{"formula": "wurtzite BN", "case": "+0.5% uniaxial strain along [0001]", "xc": "PBE+D3(BJ)", "strain energy per atom [meV/atom]": 0.422, "uniaxial stress σ (positive in tension) [GPa]": 5.126}
{"formula": "NiCo2S4", "sg": "Fd-3m", "xc": "MS2", "DOS near E_F (about ±0.4 eV) [states/eV per atom]": 0.543}
{"formula": "Cd5SSe2Te2", "sg": "R3m, #160", "xc": "Stillinger-Weber (force field)", "volume per atom [Å³ per atom]": 29.5}
{"formula": "ZrTiPd2Si4", "sg": "Pm, #6", "case": "+1% biaxial strain in the (100) plane", "xc": "DFT (PBEsol)", "theoretical E_gap [eV]": 0.00}
{"formula": "K2CaC2O6", "sg": "R-3m", "case": "+1.5% biaxial strain in the (0001) plane", "xc": "MACE-MPA-0 (machine-learned potential)", "volume per atom [Å³ per atom]": 14.8, "measured": "unstrained K2CaC2O6 (R-3m): volume = 13.76 Å³/atom (diffraction)"}
{"formula": "W3VS8", "sg": "Pmm2, #25", "case": "+1.6% uniaxial strain along [100]", "xc": "PBE+D3(BJ)", "lattice constant a [Å]": 3.202, "b-axis lattice constant [Å]": 11.89, "lattice parameter c [Å]": 5.445, "ρ [g/cm³]": 6.877, "⟨d_NN⟩ [Å]": 2.380, "shortest V nearest-neighbour distance [Å]": 2.352}
{"formula": "Ti3Ru2Al3", "sg": "Pmm2, #25", "xc": "DFT (PBEsol)", "DOS near E_F (about ±0.2 eV) [states/eV per atom]": 0.841, "maximum atom-resolved spin moment [μB]": 0.008}
{"formula": "TaNb2C3", "sg": "Immm, #71", "case": "-1% biaxial strain in the (001) plane", "xc": "DFT (r2SCAN)", "DOS near E_F (about ±0.2 eV) [states/eV per atom]": 0.315, "strain energy per atom [meV/atom]": 4.727, "mean in-plane stress σ_∥ (positive = tensile) [GPa]": -6.942}
{"formula": "ordered Sn0.25Si0.75C", "sg": "Amm2, #38", "xc": "DFT (LDA)", "remark": "doubtful: it includes the strain energy of another functional's geometry", "formation enthalpy [eV atom⁻¹]": 0.11}
{"formula": "wurtzite MgTe", "sg": "P63mc, #186", "case": "+2.4% biaxial strain in the (11-20) plane, other dimensions held", "xc": "DFT (LDA)", "mean in-plane stress σ_∥ (positive = tensile) [GPa]": 1.797}
{"formula": "Cd6S3Se2Te", "sg": "P31m, #157", "case": "-1.5% uniaxial strain along [1-100]", "xc": "DFT (PBE)", "strain energy per atom [meV/atom]": 1.004, "uniaxial stress σ (positive in tension) [GPa]": -0.661}
{"formula": "ScBiGa2O6", "sg": "R3", "xc": "BLYP", "m_h* (harmonic average over directions) [m_e]": 3.056, "G_VRH [GPa]": 45.53, "Young's modulus E in the Hill approximation [GPa]": 119.0, "single-crystal elastic constant C11 [GPa]": 216.1, "single-crystal elastic constant C12 [GPa]": 105.7}
{"formula": "Hf2TiSnO8", "sg": "P2, #3", "xc": "SevenNet-0 (machine-learned potential)", "remark": "without LO-TO splitting", "highest optical phonon frequency at Γ [cm-1]": 740}
{"formula": "CoAg", "sg": "P-6m2", "xc": "DFT (LDA)", "remark": "doubtful: it includes the strain energy of another functional's geometry", "formation enthalpy [eV atom⁻¹]": 0.52}
{"formula": "Zr4CN3", "sg": "R-3m, #166", "case": "-2.4% biaxial strain in the (0001) plane", "xc": "PET-OMat-S (machine-learned potential)", "strain energy per atom [meV/atom]": 19.62, "mean in-plane stress σ_∥ (positive = tensile) [GPa]": -10.93}
{"formula": "KLaHf2O6", "sg": "I-42m, #121", "case": "+1.5% uniaxial strain along [001]", "xc": "DFT (PBEsol)", "remark": "without LO-TO splitting", "highest optical phonon frequency at Γ [cm-1]": 786}